First-principles data

Hf2FeIn (P4/mmm), (110) slab, 6.4 Å film
functional: hybrid DFT (HSE06)
calculated VBM–CBM gap: 0.00 eV

HfFe4Ge2 (P4_2/mnm), (100) slab, 6.9 Å film
functional: SevenNet-l3i5 (machine-learned potential)
surface energy: 1.37 J/m²

Mg3Pb3P2TeO14 (P321), N at the O position (site 3 of 3), 1 in 28
functional: DFT-PBEsol
total magnetic moment per cell: 1 μ_B
highest spin moment of any atom: 0.320 μ_B

TaWMo2S8 (Pm)
functional: HSE06+D3(BJ)
density of states within about 0.4 eV of the Fermi energy: 0.166 states/eV per atom

La2Pd6B (R-3m), (0001) slab, 10.3 Å film
functional: r²SCAN+SOC
remark: doubtful
work function Φ: 3.82 eV

Zn3Se2Te (Cc), (010) surface, 6.1 Å film
functional: DFT (LDA)
CBM depth below vacuum: 3.83 eV

PbHfO3 (Ima2)
functional: DFT-PBEsol
mean atomic volume: 14.9 Å³/atom
experiment: PbHfO3 (Pbam): volume = 14.12 Å³/atom (diffraction)

tetragonal SiS2 (I-42d), Pd substituting for Si, 1 in 8
functional: mTASK
total magnetic moment per cell: 1.995 μ_B
highest spin moment of any atom: 0.648 μ_B

WMoS2Se2 (Pmn21), Sc substituting for W, 1 in 4
functional: r²SCAN+rVV10
substitutional energy: -0.26 eV

ScLiSe2 (P-42_1m)
functional: hybrid DFT (HSE06)
calculated VBM–CBM gap: 1.93 eV

3R-CuInO2, Rh at the In position, 1 in 7
functional: hybrid DFT (HSE06)
substitutional energy: 1.63 eV

Ca2GaSi (Amm2), (010) surface, 4.4 Å film
functional: DFT (r2SCAN)
nearest-neighbor distance averaged over all atoms: 2.669 Å
separation of the film's two opposite outermost atomic planes: 3.336 Å
min. internuclear distance: 2.417 Å

Au3Al2 (Pnma)
functional: r²SCAN+SOC
density of states within about 0.4 eV of the Fermi energy: 0.221 states/eV per atom

Nb4ZnSi (P4/mcc), In substituting for Si, 1 in 4
functional: r²SCAN+SOC
density of states within about 0.4 eV of the Fermi energy: 0.667 states/eV per atom

Zr2Sn (P6_3/mmc), (10-10) slab, 8.7 Å film
functional: hybrid DFT (HSE06)
calculated VBM–CBM gap: 0.00 eV

Sn2HfSiO6 (R3), ultrathin sheet, 4 layers
functional: hybrid DFT (HSE06)
remark: doubtful
ionization energy: 4.85 eV

MgZr2Sn (I4/mmm)
functional: MACE-MPA-0 (machine-learned potential)
formation enthalpy: -0.32 eV atom⁻¹

IrRh2In3 (Cmmm), (010) slab, 19.7 Å film
functional: DFT (r2SCAN)
nearest-neighbor distance averaged over all atoms: 2.750 Å
separation of the film's two opposite outermost atomic planes: 18.14 Å
min. internuclear distance: 2.680 Å

Ni2ZrGe2 (P4/nmm), (100) slab, 3.8 Å film
functional: DFT-PBEsol
work function Φ: 4.54 eV

Rb3NiF7 (P4/mbm), O at the F position (6-fold site), 1 in 28
functional: DFT (r2SCAN)
remark: doubtful: two programs disagree under PBEsol
highest spin moment of any atom: 1.382 μ_B

purple plague (AuAl2) (Fm-3m), Si at the Al position, 1 in 16
functional: DFT (r2SCAN)
substitutional energy: 0.92 eV

Ni3ZnO7 (R-3)
functional: DFT-PBEsol
formation enthalpy: -0.91 eV atom⁻¹

hexagonal close-packed Mg, Pb substitutional, 1 in 36
functional: DFT (LDA)
density of states within about 0.4 eV of the Fermi energy: 0.337 states/eV per atom

B2TeSeS2 (P-1)
functional: DD-r²SCANH
calculated VBM–CBM gap: 3.01 eV

Ti5Mo3N4 (Pmm2), neutral Ti monovacancy (site 2 of 5), 24-atom cell
functional: r²SCAN+SOC
density of states within about 0.4 eV of the Fermi energy: 0.585 states/eV per atom

Y5ScAs3Te3 (Cm)
functional: hybrid DFT (HSE06)
density of states within about 0.4 eV of the Fermi energy: 0.333 states/eV per atom
mixing enthalpy with respect to R-3m Sc2AsTe and R-3m Y2AsTe: 8.529 meV per atom

RbNaCdO2 (C2/c), (001) slab, 4.8 Å film
functional: DFT-PBEsol
ionization energy: 3.53 eV

Mg3S2Se (Cc), (010) slab, 18.3 Å film
functional: DFT-PBEsol
surface energy: 0.57 J/m²

PuSb (Fm-3m)
functional: DFT (r2SCAN)
density of states within about 0.2 eV of the Fermi energy: 2.550 states/eV per atom
average Fermi velocity: 1.012 10⁵ m/s
spin polarisation near the Fermi level: 97.52 %
highest spin moment of any atom: 5.106 μ_B
experiment: ordered moment = 0.75 μB (NaCl type, for Pu, ferromagnetic phase)

rock salt TaC (Fm-3m), Al at the Ta position, 1 in 16
functional: hybrid DFT (HSE06)
remark: doubtful: it includes the strain energy of another functional's geometry
substitutional energy: 1.93 eV

CoPt4Ni (P4/mmm)
functional: DFT (r2SCAN)
C13: 189.0 GPa
C33: 311.3 GPa
C44: 113.6 GPa
highest spin moment of any atom: 2.250 μ_B
Poisson's ratio (Hill): 0.320
polycrystalline longitudinal elastic wave velocity vl: 4.584 km s⁻¹

TaAu5 (P4/mmm), neutral Au monovacancy (site 3 of 3), 24-atom cell, Au-rich
functional: DFT-PBEsol
E_form: 1.88 eV